Task: estimate the PET-MAD-S 1.6 (machine-learned potential) result for SnSi₉ (No. 119) (+1% strain along [001], no Poisson relaxation) (remark: without LO-TO splitting).
Answer: maximum zone-center phonon frequency (no LO-TO splitting) 493 cm-1

Task: estimate the vdW-DF-C09 result for Sr₃AsSb (No. 221).
Answer: volume per atom 38.1 Å3/atom

Q: What does PBE+U give for ZrNbO₄ (No. 11) (remark: doubtful)?
A: The electronic density of states near the Fermi level (within about 0.4 eV) is 0.543 states/eV per atom.

Task: estimate the SevenNet-0 (machine-learned potential) result for Hg₆S₅Se (No. 156).
Answer: bulk elastic modulus 46 GPa

Q: What does LDA give for Cs2RbPb3I9 (P-3m1)?
A: The harmonic average of the effective mass of holes over crystal directions is 0.082 m₀.

Task: estimate the rev-vdW-DF2 result for CdCoCl₄ (No. 12) (+1.2% (100) biaxial strain).
Answer: net magnetic moment μ 0.50 Bohr magnetons per atom

Q: What does PBEsol give for a sheet of BN (+0.75% biaxial strain in its plane)?
A: The energy relative to the unstrained structure is 3.244 meV atom⁻¹ and the average in-plane stress (tensile positive) is 2.606 N/m.

Q: What does MACE-MPA-0 (machine-learned potential) give for MnCoPdPt (No. 25) (remark: not the ground state)?
A: The heat of formation is -0.16 eV/atom.

Q: What does LDA give for InAlS₃ (No. 194)?
A: The electron effective mass m* is 0.14 m₀.

Q: What does r²SCAN give for TiSiN₂O (No. 9)?
A: The heat of formation is -1.93 eV/atom.

Q: What does PBEsol give for ReMn₅Pt₂ (No. 38) (uniaxial [001] strain of -2.4%)?
A: The volume per atom is 11.9 Å3/atom.

Q: What does PBEsol give for Cd₃ZnSe₄ (No. 65)?
A: The heat of formation is -0.45 eV/atom.

When CuTe (Pmmn) is measured, the formation enthalpy is -23.6 kJ/mol (powder, 298 K, emf).
Q: What does LDA give for CuTe (No. 225) (remark: doubtful: it includes the strain energy of another functional's geometry)?
A: The heat of formation is 0.05 eV/atom.

Q: What does PBEsol give for monoclinic Ba₂BiTaO₆ (-1% (001) biaxial strain)?
A: The volume per atom is 15.4 Å3/atom.

Task: estimate the PBEsol result for ZrCo₆Ge₆ (No. 191).
Answer: electronic density of states near the Fermi level (within about 0.4 eV) 0.690 states/eV per atom

Task: estimate the optB88-vdW result for Ge₂SbInTe₅ (No. 156) (constrained to the Ge₂SbGaTe₅ lattice) (remark: doubtful: the gap is so narrow that the bands may be crossed or inverted).
Answer: calculated lowest direct bandgap 0.653 eV